{"formula": "tetragonal Mg2CdZnTe4", "sg": "P-4m2, tetragonal", "xc": "PBEsol", "long-wavelength refractive index (mean over directions)": 2.661}
{"formula": "D03 triiron silicide", "case": "[110] axis strained uniaxially by -2.4%", "xc": "r2SCAN", "volume [Å³/atom]": 11.2, "observed": "unstrained Fe3Si (Fm-3m): volume = 11.24 Å³/atom (diffraction)"}
{"formula": "rhombohedral In3Al2PSb4", "sg": "R3m, rhombohedral", "case": "(0001) biaxial strain, ε = +2%", "xc": "r2SCAN+SOC", "volume [Å³/atom]": 31.7}
{"formula": "hexagonal WRu3", "sg": "P63/mmc, hexagonal", "xc": "LDA", "calculated band gap [eV]": 0.00}
{"formula": "hexagonal ScMo2B6", "sg": "P6/mmm, hexagonal", "xc": "r2SCAN-L", "volume [Å³/atom]": 9.0}
{"formula": "tetragonal Hf2Pt2AlSb", "sg": "I-42d, tetragonal", "xc": "PET-OMAD-S (machine-learned potential)", "shear modulus (Hill average) [GPa]": 67.90, "Young's modulus (Hill average) [GPa]": 176.2, "elastic constant C11 [GPa]": 223.9, "elastic constant C12 [GPa]": 109.1, "elastic constant C13 [GPa]": 105.3, "elastic constant C33 [GPa]": 220.4}
{"formula": "CuIn4Sb", "sg": "C2/m", "case": "on the lattice of AgIn4Sb", "xc": "HSE06", "calculated band gap [eV]": 0.00}
{"formula": "Heusler TiCo2Ga", "xc": "PBEsol", "volume [Å³/atom]": 11.9, "observed": "volume = 12.47 Å³/atom (diffraction)"}
{"formula": "B2 VRu", "sg": "Pm-3m", "xc": "rSCAN", "formation energy [eV/atom]": -0.28}
{"formula": "rhombohedral Ga2Al3PAs4", "sg": "R3m, rhombohedral", "xc": "HSE06", "formation energy [eV/atom]": -0.58}
{"formula": "Pb5S2Se2Te", "sg": "R3m", "xc": "HSE06", "calculated band gap [eV]": 0.73}
{"formula": "tetragonal BaRhSnGe2", "sg": "I4mm, tetragonal", "xc": "r2SCAN", "resistivity times mean free path, ρλ (along c) [10⁻¹⁶ Ω m²]": 17.44}
{"formula": "trigonal zinc oxide (ZnO)", "sg": "P3m1, trigonal", "xc": "PBEsol", "volume [Å³/atom]": 11.8, "observed": "ZnO (P63mc): volume = 11.90 Å³/atom (298 K, diffraction)"}
{"formula": "monoclinic K2HfCl2I4", "sg": "C2/m, monoclinic", "case": "[001] axis strained uniaxially by -2.4%", "xc": "GW (G0W0@r2SCAN)", "calculated smallest direct gap [eV]": 4.276}
{"formula": "Cd3Sn2ZnO6", "sg": "C2", "xc": "r2SCAN", "remark": "doubtful", "hole mass (harmonic mean over directions) [m_e]": 1.022}
{"formula": "monoclinic Mg2Hg2TeSe3", "sg": "Cm, monoclinic", "xc": "r2SCANh", "calculated band gap [eV]": 1.22}